Simulation summary

| Crystal | Symmetry | Case | Method | Remark | Result | lab value |
|---|---|---|---|---|---|---|
| Ta2WNb3C3N3 | No. 157 | v(Ta)^0, 36 atoms per supercell | r2SCAN meta-GGA | doubtful: the average over energy may be far from the value at the Fermi level itself, and can even change the other way | near-Fermi-level density of states (DOS, window half-width ≈ 0.4 eV) 0.341 states/eV per atom | - |
| (11-20) GaAlO3 surface | No. 161 | d_slab = 9.9 Å | HSE06@PBE | - | computed minimum direct energy gap 3.781 eV | GaAlO3 (alloy, R-3c): band gap = 6.45 eV (film, XPS energy-loss onset) |
| LaLuRh6B4 | P6/mmm | neutral B vacancy (site 2 of 2), 36-atom cell, from the pure elements | r2SCAN meta-GGA | - | defect formation enthalpy ΔHf 0.71 eV | - |
| GeSiO4 | Pc | (010) surface, 21.2 Å film | PBE0@PBE | - | computed minimum direct energy gap 5.658 eV | - |
| (100) SnSiO4 surface | No. 113 | d_slab = 9.1 Å | DFT-LDA | - | computed minimum direct energy gap 1.618 eV | - |
| Zr4TiC5 | No. 12 | v(Zr)^0 (site 1 of 2), 30 atoms per supercell | DFT (PBEsol) | - | near-Fermi-level density of states (DOS, window half-width ≈ 0.4 eV) 0.301 states/eV per atom | - |
| α-tin monoselenide | No. 62 | free-standing 2D crystal, 3-layer stack | optB88-vdW | - | conduction-band effective mass 0.20 m_0 | - |
| Ru2Ir | - | film with its surfaces parallel to the (0001) planes, approx. thickness: 13 Å, orientation: {111} (parent cubic basis), substitution: Co for outermost Ru | PW91 | - | magnetization M 0.60 μ_B/atom | - |
| Pd3Ni3Ge2Si | No. 6 | - | DFT (PBEsol) | - | density 9.430 g cm⁻³; average nearest-neighbour interatomic distance 2.366 angstrom; unit-cell parameter a 6.268 angstrom; lattice constant b 3.408 angstrom; lattice constant c 6.309 angstrom; angle between the a and c axes of the conventional cell 119.1 ° | - |
| Rh (rhodium metal) | No. 225 | - | DFT (PBEsol) | - | unit-cell parameter a 3.779 angstrom; density 12.66 g cm⁻³; average nearest-neighbour interatomic distance 2.672 angstrom; minimum interatomic distance 2.672 angstrom | a = 3.803 Å (fcc, 298 K), density = 12.39 g/cm³ (fcc, 293 K) |
| NaAu2 | Fd-3m | Ag substituting for Au, 1 in 16 | DFT (PBE) | - | unit-cell parameter a 7.940 angstrom; ⟨dNN⟩ (dopant site, 6-fold coordination) 2.801 angstrom; relative change in mean atomic volume 0.136 % | - |
| (10-10) KSnAs surface | No. 186 | d_slab = 7.1 Å | r2SCAN meta-GGA | - | surface energy γ 0.58 J m⁻² | - |
| CaMnAsBi | No. 119 | Fe(Mn), (001) biaxial strain ε∥ = +3% (ordered-cell indexing), 1 of 10 sublattice sites | r2SCAN+rVV10 | - | substitution energy 1.28 eV | - |
| (11-20) CoAg surface | No. 187 | d_slab = 8.1 Å | RPBE | - | magnetization M 0.93 μ_B/atom | - |
| Mg3Se2S | No. 36 | - | r2SCAN meta-GGA | - | formation energy -1.53 eV/atom | - |
| VMoC2 | R-3m | (10-10) surface, 3.5 Å film | vdW-DF-cx | - | vacuum work function 4.25 eV | - |
| WZ indium phosphide | - | In(i)^0, 36 atoms per supercell | DFT (PBE) | - | maximum change in position of a host atom 0.230 angstrom | - |
| (111) La3Mg surface | No. 221 | d_slab = 11.6 Å | DFT (PBEsol) | - | surface energy γ 0.85 J m⁻² | - |
| PtPBr | No. 156 | Br(Pt)^0, 27-atom simulation cell, with respect to the elemental phases | PET-MAD-S 1.6 (machine-learned potential) | doubtful: it includes the strain energy of another functional's geometry | defect formation enthalpy ΔHf 1.41 eV | - |
| Ti2TaWN2 | No. 99 | v(N)^0 (next to 4 Ta, 1 Ti and 1 W), 24-atom simulation cell, with respect to the elemental phases | DFT (PBEsol) | - | defect formation enthalpy ΔHf 2.06 eV | - |
| LuSH | No. 129 | H(i)^0, 24-atom simulation cell, with respect to the elemental phases | DFT (PBE) | doubtful: the cell, or its vacuum, may be too small for this result | defect formation enthalpy ΔHf 2.00 eV | - |
| HfO2 | P42/nmc | (100) surface, 5.3 Å film | HSE06@PBE | - | ionization potential 5.64 eV | - |
| TiSnTaS6 | No. 156 | v(Ti)^0, 36-atom simulation cell, with respect to the elemental phases | SevenNet-0 (machine-learned potential) | doubtful: it includes the strain energy of another functional's geometry | defect formation enthalpy ΔHf 6.51 eV | - |
| Au5Sn | No. 155 | - | revTPSS | - | near-Fermi-level density of states (DOS, window half-width ≈ 0.4 eV) 0.285 states/eV per atom | - |
| Sb4SeS3Te2 | No. 6 | - | PBE+D3(BJ) | - | computed band gap 0.50 eV | - |
| (110) Mg3ZnO4 surface | No. 123 | d_slab = 4.2 Å | DFT (PBEsol) | - | computed band gap 2.32 eV | - |
| (11-20) wurtzite zinc telluride surface | - | d_slab = 6.4 Å | DFT (PBEsol) | - | conduction band minimum below the vacuum level 3.54 eV | ZnTe (zincblende, F-43m): electron affinity = 3.53 eV |
| HfTaRu2O8 | No. 12 | - | DFT (PBEsol) | doubtful | formation energy -2.14 eV/atom | - |
| Bi2Sb2SeTe5 | No. 12 | free-standing 2D crystal, 1-layer | r2SCAN+rVV10 | - | ionization potential 5.36 eV | - |
| TiHfCN | No. 160 | Hf(Ti)^0, 28 atoms per supercell | r2SCAN meta-GGA | - | near-Fermi-level density of states (DOS, window half-width ≈ 0.4 eV) 0.272 states/eV per atom | - |
| Cd2ZnTe3 | No. 119 | Mn(Zn), substituted fraction x = 1/5 | PBE0 | doubtful | M_tot per cell 5 Bohr magnetons | - |
| ZrTiSe2Te2 | No. 6 | free-standing 2D crystal, 3-layer stack | DFT-LDA | doubtful | vacuum work function 5.25 eV | - |